Computed values

| Compound | Symmetry | Method | E$_{form}$ [eV per atom] | experiment |
|---|---|---|---|---|
| LiFe3O5 | Cc | DFT (PBE) | -1.4 | - |
| 1:2 ordered perovskite Ba$_3$MgNb$_2$O$_9$ | - | r2SCAN meta-GGA | -3.2 | - |
| K$_2$NaTlSb$_2$ | Ibam | DFT (PBE) | -0.4 | - |
| FePd$_2$Be$_3$ | P4/mmm | r2SCAN meta-GGA | -0.4 | - |
| Ba$_2$Os$_3$Ir$_9$P$_4$ | I4mm | r2SCAN meta-GGA | -0.5 | - |
| LaTiN$_2$ | Pmmn | r2SCAN meta-GGA | -1.7 | - |
| ThNi2H4 | P6/mmm | r2SCAN meta-GGA | -0.2 | - |
| CsMnBr2Cl2 | R-3 | r2SCAN meta-GGA | -1.5 | - |
| RbMgP | P4/nmm | HSE06 hybrid DFT | -0.7 | - |
| InRu2Er | Fm-3m | r2SCAN meta-GGA | -0.2 | - |
| CaTi$_2$O$_5$ | P$\bar{1}$ | r2SCAN meta-GGA | -3.4 | - |
| RaBaFe$_4$O$_8$ | P$\bar{3}$1m | r2SCAN+U | -2.1 | - |
| VOBr$_2$ | Imm2 | r2SCAN+U | -1.5 | - |
| LiNdPb6 | P4/mmm | r2SCAN meta-GGA | -0.3 | - |
| MgAgSn | F$\bar{4}$3m | r2SCAN meta-GGA | -0.2 | - |
| H$_2$SO$_4$ | C2/c | r2SCAN+D4 | -1.2 | H2SO4 (phase not stated): formation enthalpy = -193.1 kcal/mol (from rhombic sulfur and gaseous elements) |
| Zr4NbGa3 | I4/mcm | DFT (PBE) | -0.5 | - |
| NaVAs | P4/nmm | r2SCAN meta-GGA | -0.6 | - |
| Li$_4$BaTe$_3$ | P4/mmm | HSEsol | -1.4 | - |
| CaTaS3 | Cmcm | r2SCAN meta-GGA | -1.4 | - |
| Cs$_2$CoCrS$_4$ | Fddd | r2SCAN+rVV10 | -1.1 | - |
| BaPb$_2$F$_6$ | I4/mmm | PBE0 | -3.0 | - |
| AgF$_2$ | Pna2$_1$ | r2SCAN meta-GGA | -1.3 | AgF2 (Pbca): formation enthalpy = -1.244 eV per atom (at 298 K, from a thermochemical table) |
| Th$_3$CdN | Pm$\bar{3}$m | r2SCAN meta-GGA | -0.7 | - |